Computed values

LAK predicts that n = 2 Ruddlesden–Popper Ti₂Sr₃O₇ (uniaxial ε_[110] = -2.4%, ε_⊥ = 0) has a hole conductivity effective mass (directional harmonic mean) of 1.445 m₀. Stillinger-Weber (force field) gives a sheet of WTe₂ (tungsten telluride) (under an in-plane biaxial strain of +1%) a minimum optical phonon frequency ω_min at the Γ point (imaginary modes negative) of 111.2 cm⁻¹. In experiments on RhCuO2 (R-3m), the volume is 11.71 Å³/atom (diffraction). r2SCAN predicts that delafossite RhCuO₂ has a mean atomic volume of 11.8 Å^3/atom. LDA gives a sheet of NbWTe₄ (niobium tungsten telluride) (uniaxial strain ε_xx = +3%, x ∥ shortest lattice vector) a workfunction of 5.25 eV.